Calculated properties

- Cd5MgS2Te4 (P1), neutral magnesium antisite on the cadmium site (site 3 of 5), 24-atom supercell: AK13 calculated maximum bandgap in the neighbourhood of the Fermi energy 1.881 eV, calculated energy gap between occupied and unoccupied states 1.881 eV
- Hf3Zr2S8Te2 (Cm): vdW-DF-C09 calculated energy band gap 0.00 eV
- ZrIr (Cmcm): PET-MAD-S 1.6 (machine-learned potential) formation enthalpy -0.97 eV per atom
- BLaNi4 (P6/mmm): BEEF-vdW DOS within ~0.4 eV of E_F 0.569 states/eV per atom
- As2CuY (C2/m), arsenic-site antimony (4-fold site), 1 in every 16 substituted: r2SCAN (remark: doubtful: the cells may differ in a second way, such as a distortion that only some of them made, so their differences needn't come from the stated change) substitutional energy 0.78 eV
- NpPd2Si2(100) surface (I4/mmm), film thickness 4.0 Å: HISS (remark: not the ground state) total magnetic moment per atom 0.83 μB per atom
- LaPSZn (R-3m): r2SCAN+SOC (remark: doubtful: it includes the strain energy of another functional's geometry) formation enthalpy -1.38 eV per atom
- cadmium cyanamide (R-3m): PET-OMAD-S (machine-learned potential) volume 13.1 Å3/atom; vs measured: volume = 13.10 Å³/atom (diffraction)
- rock-salt HfN (Fm-3m), Al substituting for Hf, 1 in 16: MACE-MPA-0 (machine-learned potential) substitutional energy 2.34 eV
- CoHgZr (P-62m): r2SCAN (remark: doubtful: the cell isn't fully relaxed) formation enthalpy -0.07 eV per atom
- K3NaNb4O12 (Im-3m): AM05 (remark: doubtful: it includes the strain energy of another functional's geometry) formation enthalpy -2.59 eV per atom
- potassium pentaselenide (C2/m): LDA (remark: doubtful: it includes the strain energy of another functional's geometry) formation enthalpy -0.58 eV per atom